Simulation summary

O3RuSr (Imma, No. 74), biaxially strained by +0.75% in the (001) plane | DFT-PBE | lattice constant a: 5.609 Å | lattice constant b: 7.935 Å | lattice constant c: 5.625 Å | density: 6.279 g/cm³ | mean distance to the nearest neighbour: 2.103 Å | shortest distance from Ru to its first shell of neighbours: 2.007 Å [experiment: unstrained O3RuSr (orthorhombic, Pnma): density = 6.484 g/cm³]
Ti2Nb2VN5 (I4mm), +1% biaxial strain in the (100) plane | DFT-PBEsol | volume: 9.8 Å³ per atom
As4GaSc2Y (Pmmm, No. 47), external pressure of 5 GPa | DFT-r2SCAN | density of states within about 0.2 eV of the Fermi level: 0.138 states/eV per atom
Se2Ta, freestanding sheet, isotropic in-plane strain of -1% | DFT-r2SCAN | density of states within about 0.2 eV of the Fermi level: 0.763 states/eV per atom | energy relative to the unstrained cell: 3.264 meV/atom | mean in-plane stress, positive in tension: -1.484 N/m
HfPt2Se6 (P-3m1) | PBE+D3(BJ) | lowest optical phonon at the zone centre (negative if imaginary): 26.46 cm⁻¹
Br8SbTa (P2/m, No. 10) | PBE+D3(BJ) | mean distance from the Br site to its first shell of neighbours: 2.564 Å
BInN2 (P-62m, No. 189) | HSE06@PBE | calculated band gap: 2.22 eV
CdCu2Sn (P-6m2, No. 187), biaxially strained by +2.4% in the (11-20) plane | PW91 | density of states within about 0.2 eV of the Fermi level: 0.458 states/eV per atom | mean Fermi velocity: 9.569 10⁵ m/s
TaMoS4 (P-6m2), +0.75% biaxial strain in the (0001) plane | PBEsol+SOC | density of states within about 0.2 eV of the Fermi level: 0.377 states/eV per atom
eta-MgZn2 (P63/mmc, No. 194) | MACE-MPA-0 (machine-learned potential) | formation energy: -0.13 eV per atom [experiment: formation enthalpy = -32.7 kJ/mol (298 K, tin solution calorimetry)]
HfO2 (Pca21) | DFT (LDA) (remark: doubtful: it includes the strain energy of another functional's geometry) | formation energy: -3.88 eV per atom [experiment: HfO2 (monoclinic, P21/c): formation enthalpy = -1144.7 kJ/mol, or -3.9547 eV/atom (298 K)]
ordered CdS0.6Se0.4 (Cm, No. 8), biaxially strained by -1.5% in the (001) plane | Stillinger-Weber (force field) | volume: 25.4 Å³ per atom
CaPb2Zr3O9 (P4mm) | DFT-PBEsol | volume: 14.3 Å³ per atom
AsBiIn3P (Pm, No. 6), (001) in-plane biaxial strain of +1.6%, no out-of-plane cell relaxation | DFT-PBE | energy relative to the unstrained cell: 4.882 meV/atom | mean in-plane stress, positive in tension: 1.502 GPa
ordered Mg0.5Zn0.5S0.75Se0.25 (P3m1, No. 156), (0001) in-plane biaxial strain of +1.6%, no out-of-plane cell relaxation | DFT-PBE | calculated smallest direct gap: 1.871 eV
ordered Cd0.5Zn0.5Te (R3m, No. 160) | bond-order (force field) (remark: without LO-TO splitting) | highest zone-center phonon frequency: 226 cm⁻¹
ordered AlAs0.4Sb0.6 (I-4m2, No. 119) | DFT-PBEsol | bulk modulus: 60 GPa
phi-AgIn2 (I4/mcm), +1.2% biaxial strain in the (100) plane | DFT-PBEsol | calculated band gap: 0.00 eV [experiment: unstrained AgIn2 (C16, I4/mcm): band gap = 0 eV (a metal, no gap)]
Co3Fe2Ga (P4/mmm, No. 123) | DFT-PBEsol | lattice constant a: 2.826 Å | lattice constant c: 8.378 Å | density: 8.893 g/cm³ | mean distance to the nearest neighbour: 2.424 Å | shortest distance from Ga to its first shell of neighbours: 2.473 Å | longest distance from Ga to its first shell of neighbours: 2.473 Å
Cl3Cr, freestanding sheet | DFT-PBE | largest spin moment on one atom: 2.855 μB
ordered Ge0.25Si0.75O2 (Fmm2, No. 42), external pressure of 3 GPa | PET-MAD-S 1.6 (machine-learned potential) | volume: 17.9 Å³ per atom
ordered W0.5Mo0.5Se2, freestanding sheet, lattice fixed to that of WMoS4 | DFT-PBE | electron affinity: 3.71 eV
BrClH4NiO2 (Cm, No. 8) | DFT-PBE | mean distance from the Ni site to its 2 nearest neighbours: 2.061 Å
sigma-phase AlTa2, ε_[110] = -1%, uniaxial | EAM (force field) | volume: 18.1 Å³ per atom